Simulation summary

We ran PBE+D3(BJ) on SbGaSe2Te [R3m] and found that its lattice parameter a is 4.001 angstrom, its cell length c is 27.73 angstrom, its volumetric mass density is 6.184 g/cc and its average nearest-neighbor distance is 2.764 angstrom.

When Al3In5O12 [P1] is calculated with GGA-PBE, the lattice parameter a is 5.224 angstrom, the cell length b is 5.386 angstrom, the cell length c is 7.747 angstrom, the volumetric mass density is 6.454 g/cc and the average nearest-neighbor distance is 1.978 angstrom.

When potassium platinum carbide (K2PtC2) [No. 164] (-2% biaxial strain in the (0001) plane) is calculated with GGA-PBE, the lattice parameter a is 5.084 angstrom, the cell length c is 5.231 angstrom, the volumetric mass density is 4.217 g/cc, the average nearest-neighbor distance is 2.098 angstrom, the shortest Pt–X distance (X in the first shell) is 1.978 angstrom and the distance from platinum to the furthest atom in its first coordination sphere is 1.978 angstrom. In the lab, unstrained K2PtC2 (P-3m1) shows a = 5.094, c = 5.227 Å (4 K, neutron powder diffraction).

We ran GGA-PBE on strontium manganese boride (SrMn6B4) [No. 164] and found that its lattice parameter a is 5.757 angstrom and its cell length c is 5.080 angstrom.